| formula | space group | case | functional | remark | result | measured |
|---|---|---|---|---|---|---|
| orthorhombic Pt₂B(010) slab | Pnnm, no. 58 | 8.4 Å thin film | vdW-DF3-opt1 | doubtful: it includes the strain energy of another functional's geometry | E_surf 2.3 J/m2 | - |
| monoclinic Hf₄Zr₃C₃N₄ | Cm, no. 8 | phosphorus substituting for carbon (P_C) (site 2 of 3), 1/9 substitution | HSE03 | - | density of states N(E) averaged over approximately E_F ± 0.4 eV 0.224 states/eV per atom | - |
| SrFeN2 | P21/c | - | r2SCAN meta-GGA | - | minimum distance between any two atoms 1.719 angstrom | - |
| monoclinic Rb₂Ag₂GeS₄ | C2/c, no. 15 | calcium substituting for silver (Ca_Ag) (site 1 of 2), 1/8 substitution | HSE06 hybrid DFT | doubtful: it includes the strain energy of another functional's geometry | substitution energy -1.5 eV | - |
| tetragonal RuNiCuAl₂(110) slab | I4mm, no. 107 | 4.2 Å thin film | HISS | doubtful: it includes the strain energy of another functional's geometry | E_surf 2.2 J/m2 | - |
| L12 FePd₃ | Pm3̄m, no. 221 | lead substituting for palladium (Pb_Pd), 1/24 substitution | DFT (PBEsol) | doubtful | total magnetization of the cell 33 μ_B | - |
| A15 V₃Ir | - | - | r2SCAN meta-GGA | - | density of states N(E) averaged over approximately E_F ± 0.4 eV 0.704 states/eV per atom | - |
| cubic MoNi₇ | Fm3̄m, no. 225 | neutral molybdenum-on-nickel antisite defect (Mo_Ni) (next to 12 Ni), 32-atom supercell | r2SCAN meta-GGA | - | density of states N(E) averaged over approximately E_F ± 0.4 eV 1.068 states/eV per atom; spin polarization near E_F -11.57 %; maximum local spin moment 0.767 μ_B | - |
| orthorhombic BiAsS₃ | Pnma, no. 62 | - | HSE06 hybrid DFT | doubtful: it includes the strain energy of another functional's geometry | formation energy per atom -0.2 eV atom⁻¹ | - |
| AmCl3 | P63/m | (0001) surface, 6.2 Å film | PBEsol+U | doubtful: it includes the strain energy of another functional's geometry | E_surf 0.5 J/m2 | - |
| rhombohedral LaFAt₂ | R3m, no. 160 | free-standing 2D crystal, 3 layers thick | rVV10 | doubtful: the result may have an error that comes from the set-up or the analysis | ionisation energy 5.8 eV | - |
| TaNbMo2 | Cmm2 | (010) surface, 9.2 Å film | DFT (PBEsol) | - | vacuum work function 4.7 eV | - |
| cubic MnRuNiGa(110) slab | F4̄3m, no. 216 | 8.3 Å thin film | mBEEF | doubtful: it includes the strain energy of another functional's geometry | E_surf 1.9 J/m2 | - |
| monoclinic TiAu₄ | C2/m, no. 12 | lead substituting for gold (Pb_Au), 1/24 substitution | HSE06 hybrid DFT | - | density of states N(E) averaged over approximately E_F ± 0.4 eV 0.472 states/eV per atom | - |
| Cd2SeTe | P3m1 | neutral Cd-on-Te antisite, 36-atom cell | HSE06 hybrid DFT | - | calculated largest E_g near the Fermi energy 0.979 eV; calculated E_gap (HOMO-LUMO) 0.292 eV | - |
| monoclinic ScMoO₄F(001) slab | C2/m, no. 12 | 14.8 Å thin film | HISS | - | calculated E_gap 6.2 eV | - |
| orthorhombic W₂B₃(100) slab | Imm2, no. 44 | 12.1 Å thin film | r2SCAN meta-GGA | - | vacuum work function 5.1 eV | - |
| α-CuAlBr4 | P-42c | - | HSE06 hybrid DFT | - | a 5.975 angstrom; c 10.51 angstrom; density 3.629 g/cc; mean nearest-neighbour distance 2.348 angstrom; minimum distance between any two atoms 2.317 angstrom | a = 5.732, c = 10.605 Å (single crystal, single-crystal X-ray diffraction) |
| La5Ag4Cu | P4/mmm | (101) surface, 14.5 Å film | HSE06 hybrid DFT | doubtful: it includes the strain energy of another functional's geometry | E_surf 0.9 J/m2 | - |
| Ag3MnF7 | - | (010) film, about 11 Å thick (on the ordered crystal's own axes), with Cu for the outermost Ag | vdW-DF2 | - | CBM depth below vacuum 6.5 eV | - |
| monoclinic Sr₂Ca₂SiGe₃N₄ | Pm, no. 6 | - | DFT-LDA | doubtful: it includes the strain energy of another functional's geometry | mixing enthalpy with respect to P21/m SrCaGe₂N₂ and P21/m SrCaSi₂N₂ 1.989 meV/atom | - |
| RhTeBr | P3m1 | - | HSE06+D3(BJ) | - | calculated E_gap 1.4 eV | - |
| monoclinic Mg₂Au₃Ag₄ | C2/m, no. 12 | - | WC | doubtful: it includes the strain energy of another functional's geometry | formation energy per atom -0.3 eV atom⁻¹ | - |
| hexagonal Mn | P6₃/mmc, no. 194 | - | r2SCAN meta-GGA | - | a 2.458 angstrom; c 7.958 angstrom | - |